DFT results

Formula; Symmetry; Case; Method; Remark; Result; expt.
Ti3Sb; P6_3/mmc; -; DFT-PBEsol; -; E_f -0.41 eV/atom; -
L10 TiAl; -; -1.5% biaxial strain in the (001) plane; MEAM (force field); -; minimum optical phonon frequency ω_min at the Γ point (imaginary modes negative) 233.1 cm^-1; -
Mg4Ag4Bi3Sb; P-43m; -; PET-OMAD-S (machine-learned potential); -; E_f -0.17 eV/atom; -
InScN2; P-4m2; -; B3LYP; -; calculated lowest direct band-gap energy E_dir 3.379 eV; -
TaTiC; P3m1; -; DFT (r2SCAN); without LO-TO splitting; maximum zone-center phonon frequency (no LO-TO splitting) 628 cm^-1; -
W2Ta; P-3m1; -; EAM (force field); -; V/N 16.5 Å3/atom; -
C; R-3m; at 3 GPa; DFT (LDA); -; V/N 8.3 Å3/atom; C (Fd-3m) at ambient pressure: volume = 5.67 Å³/atom (313 K, diffraction)
CrPb2; P6_222; -; HSEsol; -; magnetic moment per atom 1.54 μ_B/atom; -
CdInGaTe4; I-4; -; HSE06@PBE; -; calculated energy gap 1.62 eV; -
AlB2N2P; I-4m2; -; DFT-PBE; -; calculated lowest direct band-gap energy E_dir 1.318 eV; -
Ta3Ag; Pm-3m; -; PBE+SOC; -; "near-Fermi-level density of states (DOS, window half-width ≈ 0.2 eV) 1.210 states/eV per atom; average Fermi velocity 3.475 10⁵ m/s"; -
Mg3SbAs; C2/m; -; DFT (LDA); doubtful: the cell and its end members may not have kept one structure; Mg3Sb2–Mg3As2 mixing energy (P-3m1 endmembers as reference) 19.46 meV per atom; -
GaAlBAs3; P3m1; -; PET-OMat-S (machine-learned potential); -; V/N 20.4 Å3/atom; -
SnGe3O8; Immm; -; DFT-PBEsol; -; V/N 10.1 Å3/atom; -
ZnIn2; Fm-3m; -; PET-OMat-S (machine-learned potential); -; "polycrystalline P-wave velocity 2.601 km/s; transverse sound velocity vt of the polycrystalline aggregate 0.961 km/s; Debye temperature from elastic wave velocities 111.5 K"; -
AlBP2; P3m1; +1% biaxial strain in the (11-20) plane, other dimensions held; HSE06@PBE; -; calculated lowest direct band-gap energy E_dir 2.022 eV; -